According to PBE+D3(BJ), an atomically thin sheet of Hf2SSe2Te (space group Pm) (2L) has a nearest-neighbor distance averaged over all atoms of 2.637 Å, a geometric thickness (center to center of the outermost atoms) of 9.817 Å and a mean layer spacing of 6.326 Å. According to PBE0@PBE, NaBaP (space group P-62m) has a theoretical E_g of 2.20 eV. According to GGA-PBE, Ni3S4 (space group Fd-3m) has a N(E) within ~0.4 eV of E_F of 0.574 states/eV per atom. According to GGA-PBE, the (100) surface of HfZrO4 (space group P21) (10.2 Å film) has a surface formation energy of 1.51 J/m². At the GGA-PBEsol level, C substituting for N (site 5 of 8) in GeSi5N8 (space group Pm) (1 in 16) shows a total spin magnetic moment of the cell of 0.999 μB and a maximum spin magnetic moment on a single atom of 0.341 μB. At the GGA-PBE level, the (010) surface of Sn2Ge3Se2Te3 (space group Cm) (8.3 Å thick layer) shows a theoretical lowest direct bandgap of 0.684 eV. At the GGA-PBEsol level, the (010) surface of VTiO4 (space group Cmmm) (9.8 Å thick layer) shows a net magnetic moment μ of 0.17 μ_B/atom. According to HSE06@PBE, In2Ga2Se3Te (space group Pm) has a theoretical lowest direct bandgap of 0.870 eV. At the r²SCAN level, Ag3Ga (space group Pm-3m) shows a lattice constant a of 4.079 Å. At the r2SCAN+rVV10 level, Cu2As (space group P4/nmm) shows a N(E) within ~0.2 eV of E_F of 0.312 states/eV per atom. At the vdW-DF-cx level, an atomically thin sheet of InTaS2Se2 (space group Pm) (2L) (remark: doubtful: the smearing may have much effect on the result) shows an electron affinity of 5.71 eV. According to r²SCAN, a neutral Cl vacancy in CsRbPdCl6 (space group F-43m) (36-atom cell, from the pure elements) has an E_form of 1.14 eV. According to PBE+D3(BJ), an atomically thin sheet of SnGeSe4 (space group C2/m) (2L) has an electron affinity of 5.57 eV. According to GGA-PBE, Na2MnCl4 (space group Pbam) has a volume of 23.4 Å^3/atom. In experiments on Na2MnCl4 (Pbam), the volume is 22.66 Å³/atom (diffraction). At the GGA-PBE level, K2AlInTe4 (space group I-42m) shows a m_e* of 0.31 m₀. According to PBE+D3(BJ), an atomically thin sheet of InGa5Te5Se (space group Cm) (2L) has an energy of cleavage of 0.34 J/m².